monoclinic ZrSnNa₂SeS₃ (#6) by AM05 => mean atomic volume 22 Å^3/atom
monoclinic Ga₂In₃P₂Sb₃ (#5) by r²SCAN (remark: without LO-TO splitting) => highest-frequency Γ mode without LO–TO splitting 332 cm^-1
tetragonal InLiHf₂ (#123) by rSCAN => mean atomic volume 20 Å^3/atom
tetragonal AlGa₃Sb₄ (#115) by r²SCAN => calculated minimum vertical band gap 0.692 eV
Sc4HfTiIr6 (C2/m) by GGA-PBEsol => calculated bandgap energy 0.0 eV
monoclinic GaAlIn₂Te₄ (#8) by GGA-PBEsol => ΔE_f -0.3 eV/atom
SrMoO3 (C2/m) by PBEsol+DMFT => largest long-lived d-shell local moment in the paramagnetic state 0.511 μ_B, largest instantaneous d-shell magnetic moment 1.767 μ_B, quasiparticle mass enhancement factor m*/m_b 1.526
rhombohedral PbGe₈C (#160) by HISS => calculated bandgap energy 0.0 eV
TiO2(B) (C2/m), +0.75% shear strain between [001] and [010] by GFN1-xTB (tight binding) => calculated minimum vertical band gap 2.124 eV [experiment: unstrained TiO2 (anatase, I41/amd): smallest direct gap 3.98 eV (experiment quoted from earlier work)]
Cd4Se2STe (Pm) by PET-OMat-S+D3(BJ) (machine-learned potential) => isotropic aggregate V_S 1.535 km/s, Debye temperature Θ_D from the average sound velocity 167.5 K
hexagonal InCuZr (#186) by r²SCAN => calculated density 7.852 g/cc, average nearest-neighbor distance ⟨d_NN⟩ 2.681 Å, unit-cell parameter a 4.411 Å, cell length c 6.768 Å, Zr-site bond length averaged over the 14 nearest neighbours 3.118 Å
triclinic AuAgRbKCs₂P₂ (#1) by GGA-PBEsol (remark: doubtful) => CBM effective mass 0.32 m₀
trigonal In₆NP₄As (#156), at 0.5 GPa by GFN1-xTB (tight binding) (remark: without LO-TO splitting) => highest-frequency Γ mode without LO–TO splitting 408 cm^-1
orthorhombic Al₃B₂As₅ (#44) by PBE0 => calculated bandgap energy 2.1 eV
hexagonal InNi₃Si₂ (#191) by GGA-PBEsol => ΔE_f -0.5 eV/atom
rhombohedral Cd₅Se₃Te₂ (#160), +0.75% [0001] uniaxial strain by HSE (remark: without LO-TO splitting) => highest-frequency Γ mode without LO–TO splitting 193 cm^-1